HoMg2Co9 intermetallic (No. 166) / r2SCAN / volume 13.4 Å³ per atom
barium magnesium germanide (BaMgGe) (No. 129) / r2SCAN+rVV10 / volume 28.3 Å³ per atom [lab value: volume 28.42 Å³/atom (diffraction)]
B6P (No. 166) / r2SCAN / volume 8.7 Å³ per atom
calcium gadolinium aluminum oxide (CaGdAlO4) (No. 39) / r2SCAN / volume 11.4 Å³ per atom
lanthanum zinc oxide (La2ZnO4) (No. 62) / r2SCAN / volume 17.2 Å³ per atom
dysprosium selenide (Dy5Se7) (No. 12) / r2SCAN / volume 25.8 Å³ per atom
zinc aluminum telluride (Zn3Al2Te6) (No. 5) / r2SCAN / volume 30.1 Å³ per atom
MgCdSe2 (P-4m2) / r2SCAN+rVV10 / volume 27.2 Å³ per atom
wurtzite BeO / HSEsol / volume 6.7 Å³ per atom [lab value: volume 6.90 Å³/atom (diffraction)]
hafnium nitride (Hf3N2) (No. 164), nonmagnetic calculation / r2SCAN / volume 13.8 Å³ per atom
CaO (Pm-3m) / r2SCAN / volume 12.2 Å³ per atom [lab value: CaO (Fm-3m): volume 13.91 Å³/atom (diffraction)]
yttrium scandium selenide (YScSe3) (No. 63) / r2SCAN / volume 23.7 Å³ per atom
Nb13Pd3 intermetallic (No. 166) / r2SCAN / volume 17.3 Å³ per atom
Ag2CuAsS4 (I-4) / r2SCAN / volume 21.0 Å³ per atom
Sc2OsZn intermetallic (No. 225) / r2SCAN+rVV10 / volume 17.0 Å³ per atom
scandium niobium nickel germanide (ScNbNi2Ge2) (No. 160) / r2SCAN / volume 15.9 Å³ per atom